Simulation summary

crystal	space group	experimental value	theory	result
Li2Lu2CdTe5	P3m1	-	HSE06 hybrid DFT	calculated Eg (direct) 2.64 eV; ρ 6.31 g/cm3; decomposition energy ΔEd (compound minus competing phases) 0 meV/atom
K2Cr3S4	Fmmm	-	r2SCAN+rVV10	calculated Eg (direct) 0.99 eV
Ba4Sr2Bi2O11	I4/m	-	r2SCAN meta-GGA	calculated Eg (direct) 1.84 eV
Bi2Si2O7	C2/m	-	HSE06 hybrid DFT	calculated Eg (direct) 3.54 eV
double perovskite La2FeIrO6	-	-	r2SCAN meta-GGA	calculated Eg (direct) 0.94 eV
hawleyite (CdS)	-	band gap 2.5 eV (β, zincblende), density 4.82 g/cm³ (cubic)	r2SCANh	calculated Eg (direct) 2.13 eV; ρ 4.74 g/cm3; decomposition energy ΔEd (compound minus competing phases) -431 meV/atom
W2Se3S	R3m	-	HSE06 hybrid DFT	calculated Eg (direct) 1.93 eV
AgNbO3	Cmcm	AgNbO3 (Pbcm): band gap 2.8 eV (polycrystal, UV-vis absorption)	HSE06 hybrid DFT	calculated Eg (direct) 2.42 eV
LiMn2VO6	R3	-	r2SCAN+rVV10	calculated Eg (direct) 0.15 eV
KSiBO4	Cm	-	HSE06 hybrid DFT	calculated Eg (direct) 7.05 eV
AcAuSn	F-43m	-	HSE06 hybrid DFT	calculated Eg (direct) 0.12 eV
Ca3Fe9O16	Cm	-	r2SCAN+U	calculated Eg (direct) 1.35 eV
K2HgSnTe4	I-42m	-	HSE06 hybrid DFT	calculated Eg (direct) 1.37 eV
rock-salt KCl	Fm-3m	band gap 8.7 eV (single crystal, direct)	DFT (PBE)	calculated Eg (direct) 5.05 eV
Ba4TiPo3O12	R3	-	HSE06 hybrid DFT	calculated Eg (direct) 2.63 eV; ρ 7.25 g/cm3; decomposition energy ΔEd (compound minus competing phases) 24 meV/atom
Li3VS4	Pmn21	-	HSE06 hybrid DFT	calculated Eg (direct) 2.80 eV